Compound & Symmetry & System & Method & Computed bandgap energy [eV] & expt. \\
\hline
AlInSb$_2$ & R3m & - & HSE & 1.44 & - \\
orthorhombic PtSi & Pnma & +3% biaxial strain in the (001) plane & GGA-PBE & 0.00 & unstrained PtSi (B31, Pnma): band gap = 0 eV (a metal, no gap) \\
6H-SZn & P6$_3$mc & - & GGA-PBE & 2.04 & band gap = 3.84 eV (6H) \\
CrN$_2$W & P$\bar{6}$m2 & - & revPBE & 0.00 & - \\
O$_4$SiSn & Cmmm & - & PBE+D3 & 2.17 & - \\
GeO$_6$PbRuTa & F$\bar{4}$3m & - & GGA-PBE & 0.00 & - \\
In3Ga2Sb2As3 & R3m & - & GGA-PBEsol & 0.00 & - \\
Hg$_2$O$_5$PbSn & P3m1 & - & PBE+D3(BJ) & 0.00 & - \\
Re$_2$S$_7$SeSn$_2$ & Pm & - & PBE+D3(BJ) & 0.00 & - \\
ScTaP2 & P-3m1 & +3% biaxial strain in the (0001) plane & r²SCAN & 0.00 & - \\
MoS$_2$Se$_2$W & Pm & +4.5% [100] uniaxial strain, lateral dimensions fixed & PBE0 & 1.87 & MoS2Se2W (alloy, P63/mmc): optical gap = 1.74 eV (nanostructure, UV-Vis absorbance) \\
HgI$_2$NP & Amm2 & at p = 4 GPa & GLLB-SC & 1.13 & - \\